MgSb2S4 (Pnma); r2SCAN+rVV10; formation energy: -0.71 eV per atom
LiGa<sub>3</sub>SnP<sub>4</sub> (P6<sub>3</sub>mc); r2SCAN+rVV10; lattice thermal conductivity in its best direction at 300 K by the Boltzmann equation in r2SCAN: 21.14 W/(m K)
gallium phosphide, temperature: 300; r2SCAN+rVV10; lattice thermal conductivity in its best direction at 300 K by the Boltzmann equation in r2SCAN: 107.25 W/(m K); mean lattice thermal conductivity with one isotope of each element at 300 K by the Boltzmann equation in r2SCAN: 119.78 W/(m K); share of the heat-carrying phonons' scattering that is by four-phonon collisions at 300 K by the Boltzmann equation in r2SCAN: 16.0 %; free path beyond which half of the heat is carried at 300 K by the Boltzmann equation in r2SCAN: 730.9 nm; lattice thermal conductivity along a at 300 K by the Boltzmann equation in r2SCAN: 107.25 W/(m K); lattice thermal conductivity along b at 300 K by the Boltzmann equation in r2SCAN: 107.25 W/(m K) [experiment: thermal conductivity 75 W/(m K) (300 K)]
AgZn<sub>3</sub> (Pnma); r²SCAN; net magnetic moment: 0.00 μB per atom
CaPbSe<sub>2</sub> (P4/mmm); r2SCAN's bands fitted to HSE06's (with spin-orbit coupling); band gap of the bands used, in HSE06 with spin-orbit coupling: 0.27 eV
AlSi<sub>2</sub>C<sub>2</sub>N (P3m1); r²SCAN; volume: 10.4 Å³ per atom
langasite-type La<sub>3</sub>Ga<sub>5</sub>HfO<sub>14</sub>; r²SCAN; bulk modulus: 136 GPa
VRuIr6 (Pm-3m), wavelength: 633, thickness: 10; r²SCAN; least plasma energy over polarisations: 5.25 eV; ratio of the second-greatest to the greatest of the three principal plasma energies: 1; reflectance at 633 nm: 69 %; plasmonic quality −ε1/ε2 at 633 nm: 0.19; lightness L*: 87; redness a*: -1
Na<sub>2</sub>Au (Fm-3m); r²SCAN; volume: 27.7 Å³ per atom [experiment: Na2Au (I4/mcm): volume 25.31 Å³/atom (diffraction)]
Co<sub>2</sub>Ti<sub>9</sub>N<sub>2</sub>I<sub>5</sub> (P-4m2); r²SCAN (remark: the magnetic order is undecided); largest atomic moment: 1.64 μB; magnetisation: 0.17 T; size of the spin polarisation at Fermi level: 20 %; lead of parallel spins over the best other order: 0.0 meV per magnetic atom
V<sub>2</sub>W<sub>2</sub>O<sub>11</sub> (Pnma), without spin polarization; r2SCAN+U; density: 4.86 g/cm³
Y<sub>2</sub>Co<sub>2</sub>Al (Immm); r²SCAN; volume: 19.1 Å³ per atom
K<sub>4</sub>ZnSeS<sub>2</sub> (P-1), temperature: 300; Boltzmann equation in r2SCAN; mean lattice thermal conductivity in r2SCAN at 300 K: 0.55 W/(m K); lattice thermal conductivity in its worst direction at 300 K by the Boltzmann equation in r2SCAN: 0.44 W/(m K); ratio of the best direction's lattice thermal conductivity to the worst's at 300 K by the Boltzmann equation in r2SCAN: 1.58; mean width of the phonons, as a share of their frequency, at 300 K by the Boltzmann equation in r2SCAN: 7.40 %; share of the lattice thermal conductivity that is tunnelling between modes at 300 K by the Boltzmann equation in r2SCAN: 43.00 %
Cs3Lu2Ge3TaTeO16 (Cm); r2SCANh; electronic permittivity: 2.49; lowest optical vibration at Γ: 33 cm⁻¹; highest vibration at Γ, with the longitudinal shift: 892 cm⁻¹
Mn3Fe (Pmmm); r2SCAN+DMFT at 600 K with a fixed double counting, paramagnetic, with an assumed rate for phonons; resistivity at 600 K by DMFT: 99 μΩ cm; Seebeck coefficient at 600 K by DMFT: 0.0 μV/K
Li<sub>3</sub>Y<sub>13</sub>O<sub>10</sub>N<sub>6</sub> (R3m); r²SCAN; net magnetic moment: 0.00 μB per atom
TaVSi (Pnma); phonons alone in r2SCAN, at 300 K; mean free path of electrons at 300 K: 8.3 nm
MgZn4Be3Te8 (P-4); r²SCAN; computed band gap: 2.47 eV
(01-11) TbAl<sub>2</sub>Ge<sub>2</sub> surface (P-3m1); r²SCAN; surface energy: 0.78 J/m²
LaSm(BO<sub>3</sub>)<sub>2</sub> (R-3); HSE06 (remark: 4f levels left out); computed band gap: 6.49 eV
Yb<sub>2</sub>GaSi (Amm2); PBEsol; volume: 22.4 Å³ per atom
LiMgBN<sub>2</sub> (I-4m2); HSE06+D3; volume: 12.3 Å³ per atom
Ni<sub>2</sub>SnAs (P-6m2); r²SCAN; density: 8.34 g/cm³; energy above competing phases: 44 meV/atom; cohesive energy: 4.10 eV/atom; states at Fermi level: 0.59 per eV per atom
CaY<sub>3</sub>Te<sub>4</sub> (Pm-3m); r2SCAN+rVV10; bulk modulus: 62 GPa